Simulation summary

crystal; space group; case; method; remark; result; experimental value
LuF3; P-3c1, No. 165; -; PET-MAD-S 1.6+D3(BJ) (machine-learned potential); -; volume 10.8 Å³ per atom; -
Ga3As2Sb; I-4m2, No. 119; (100) slab, t_film = 8.2 Å; r²SCAN+D3(BJ); -; electron affinity 3.94 eV; -
GeSi2N4; Pm, No. 6; neutral antisite germanium on the silicon sublattice (site 2 of 4), 28-atom host supercell; PBEsol; -; "mean outward shift of the defect site's first shell of neighbours 0.073 Å; largest shift of a host atom 0.081 Å"; -
chalcopyrite AgGaSe2; -; -; PBEsol; -; calculated band gap 0.23 eV; band gap = 1.8 eV (powder, optical band gap)
Zn2Ti3O8; R-3m, No. 166; (0001) slab, t_film = 4.7 Å; RPBE; -; electron affinity 3.56 eV; -
In2SeS; P3m1; Al substituting for In (site 3 of 4), 1 in 16; PBE0@PBE; -; "calculated widest gap near the Fermi level 1.951 eV; calculated gap between filled and empty levels 1.951 eV"; -
Sb2STe2; C2/m, No. 12; (010) slab, t_film = 4.1 Å; PBE; -; electron affinity 3.66 eV; -
TiSi; Cmmm, No. 65; (010) slab, t_film = 12.4 Å; PBE; doubtful: it includes the strain energy of another functional's geometry; surface energy 1.18 J/m²; -
body-centered tetragonal ZnO; -; (100) slab, t_film = 11.2 Å; PBE; -; ionization energy 5.68 eV; ZnO (P63mc): ionisation energy = 7.82 eV (photoemission threshold)
VNbO4; P-421m, No. 113; -; PBE; -; magnetic moment 0.33 μB per atom; -
AgCuS; Cmcm, No. 63; cobalt replacing copper, doped at 1 in 8, biaxially strained by +1.5% in the (001) plane; PBE; -; "lattice constant a 4.033 Å; lattice constant b 6.940 Å; lattice constant c 8.381 Å; mean distance from the doped site to its 3 nearest neighbours 2.310 Å; change in volume per atom 0.322 %"; -
CoAg; R-3m; -; PBE; -; magnetic moment 0.86 μB per atom; -
Bi2Sb2TeS5; Cm, No. 8; -; PBE+D3(BJ); -; volume 26.0 Å³ per atom; -
Ga4Te2SeS; P3m1, No. 156; silicon replacing gallium (site 4 of 4), 1-in-16 replacement; SevenNet-l3i5+D3(BJ) (machine-learned potential); -; substitution energy 0.53 eV; -
H2P2ZrO6; P-3m1; sheet, 2 layers; r2SCAN; -; ionization energy 6.88 eV; -
ScAlPAs; Pmn21; (100) surface, 6.1 Å film; HSEsol; -; ionization energy 5.09 eV; -
RbSb2S4; P-1, No. 2; -; PET-MAD-S 1.6+D3(BJ) (machine-learned potential); doubtful: it relaxed to a cell whose proportions differ from the given one's by over 8%; "shear modulus (Hill average) 10.99 GPa; Young's modulus (Hill average) 27.55 GPa; highest zone-centre vibration of the computed cell 457.3 cm⁻¹; Poisson's ratio (Hill average) 0.253; longitudinal speed of sound in a polycrystal 2.863 km/s; transverse speed of sound in a polycrystal 1.647 km/s"; -
BVS4; I-4, No. 82; -; r2SCAN; doubtful: it includes the strain energy of another functional's geometry; formation energy -0.53 eV per atom; -
ThB12; Fm-3m, No. 225; -; r2SCAN; -; formation energy -0.26 eV per atom; -
CdHgSSe; P3m1; -; HSE06; -; calculated band gap 0.88 eV; -
SnSiGe2O8; P-1, No. 2; -; RPBE; -; electron effective mass 0.19 electron masses; -
InScO3; C2/m; (100) surface, 11.5 Å film; LAK; -; electron affinity 3.85 eV; -
ordered Hf0.5Zr0.5N; P-6m2, No. 187; (11-20) slab, t_film = 4.7 Å; revPBE; -; density of states within about 0.2 eV of the Fermi level 0.643 states/eV per atom; -
perovskite KMgF3; Pm-3m; Al substituting for Mg, 1 in 7; revPBE; doubtful: it includes the strain energy of another functional's geometry; substitution energy 3.76 eV; -
Fe4Co; C2/c, No. 15; (001) slab, t_film = 6.6 Å; revPBE; doubtful: it includes the strain energy of another functional's geometry; surface energy 3.59 J/m²; -
4H-SiC; P63mc; (10-10) surface, 5.4 Å film, hydrogen-capped; PET-OMat-S (machine-learned potential); -; surface energy relative to the bulk and H2 molecules -0.168 J/m²; -
InGaPSb; Pm, No. 6; -; PBE; doubtful: it includes the strain energy of another functional's geometry; energy of mixing from In2PSb and Ga2PSb in the R3m structure 16.00 meV/atom; -
Cd3In; Immm, No. 71; (010) slab, t_film = 11.1 Å; PBEsol; -; "mean distance to the nearest neighbour 2.910 Å; distance between the film's outermost nuclei 8.714 Å; shortest distance between two atoms 2.910 Å"; -
Zn3S2Se; Cc, No. 9; (010) slab, t_film = 17.2 Å; HSE06@PBE; -; ionization energy 6.60 eV; -
zabuyelite (Li2CO3); -; -; HSE06@PBE; -; calculated band gap 7.22 eV; optical gap = 7.5 eV (roughly, between 7.1 and 7.6 eV by the onset's assumed shape, at 295 K, by reflection electron energy loss spectroscopy)
CdHgZn2S4; P3m1; -; PET-OMat-S (machine-learned potential); -; formation energy -0.57 eV per atom; -
Pt3PdGeSi3; Pm, No. 6; -; PBEsol; -; formation energy -0.67 eV per atom; -